First-principles data

When CsMn₃O₆ (#12) is calculated with r²SCAN+U+rVV10, the volume is 15 Å³ per atom. We ran GGA-PBE on LaBeAl (#187) and found that its volume is 23 Å³ per atom. We ran GGA-PBE on Sr₂AlTaO₆ (strontium aluminum tantalate) (#148) and found that its volume is 12 Å³ per atom. We ran r²SCAN on CrV₃Se₃S (#1) and found that its volume is 18 Å³ per atom. When BeB₄C₂N₂ (#1) is calculated with r²SCAN, the volume is 8 Å³ per atom. We ran GGA-PBE on MgIrBe (Pnma) and found that its volume is 14 Å³ per atom. We ran GGA-PBE on UNTe (P4/nmm) and found that its volume is 21 Å³ per atom. Measurements on it find a volume of 19.60 Å³/atom (diffraction). We ran r²SCAN+U on V₂Tc₂O₉ (#12) and found that its volume is 13 Å³ per atom. We ran r²SCAN+rVV10 on Sc₃SbS₆ (#146) and found that its volume is 22 Å³ per atom. When Na₄NiOF₄ (#129) is calculated with r²SCAN, the volume is 11 Å³ per atom. When KLiSiF₆ (#186) is calculated with r²SCAN0, the volume is 13 Å³ per atom. When BaMgMnBi₂ (#164) is calculated with r²SCAN, the volume is 33 Å³ per atom. When Ba2Ag11Al6 (R-3m) (no spin) is calculated with r²SCAN, the volume is 20 Å³ per atom. When Ba₂ReO₅ (#63) (no spin) is calculated with GGA-PBE, the volume is 18 Å³ per atom. Experimentally, Ba2ReO5 (Pnma) has a volume of 15.08 Å³/atom (diffraction). When Sr₂ScNbO₆ (#225) is calculated with r²SCAN, the volume is 13 Å³ per atom. We ran GGA-PBE on V2MnBC2 (Cmcm) and found that its volume is 9 Å³ per atom. When Na₂AuH₃ (#71) is calculated with r²SCAN, the volume is 14 Å³ per atom. We ran GGA-PBE on RbGd₂F₇ (#15) and found that its volume is 17 Å³ per atom. We ran PBE0 on KCO₂F (potassium monofluorocarbonate) (#11) and found that its volume is 17 Å³ per atom. When BaFeAlO₄ (#173) is calculated with r²SCAN+U+rVV10, the volume is 16 Å³ per atom. We ran r²SCAN on CaNiIr (Imma) and found that its volume is 16 Å³ per atom. We ran r²SCAN on Ta2V2Fe3 (P6/mmm) and found that its volume is 14 Å³ per atom. When rhombohedral bismuth(III) iodide (#148) (no spin) is calculated with r²SCAN+rVV10, the volume is 43 Å³ per atom. Measurements on BiI3 (R-3) find a volume of 42.23 Å³/atom (diffraction). When Nb₄RhSi (#124) (no spin) is calculated with r²SCAN, the volume is 17 Å³ per atom. When RbCuO (#63) is calculated with HSE, the volume is 24 Å³ per atom. As measured, RbCuO (I4/m) has a volume of 22.12 Å³/atom (diffraction). When LiAu₃S₂ (#166) is calculated with r²SCAN+rVV10, the volume is 23 Å³ per atom. When YGa₂ (#191) is calculated with GGA-PBE, the volume is 21 Å³ per atom. Measurements on YGa2 (P6/mmm) find a volume of 21.05 Å³/atom (diffraction). When ordered NaZnAs₀.₅P₀.₅ (#99) is calculated with r²SCANh, the volume is 19 Å³ per atom. We ran GGA-PBE on Ruddlesden-Popper Sr₃Mo₂O₇ and found that its volume is 14 Å³ per atom. When NiMn₂Cr₂Se₆ (#12) is calculated with r²SCAN, the volume is 20 Å³ per atom. We ran r²SCAN on Lu3AuO6 (C2/m) and found that its volume is 14 Å³ per atom. When TlSrIO₆ (#188) is calculated with r²SCAN, the volume is 15 Å³ per atom.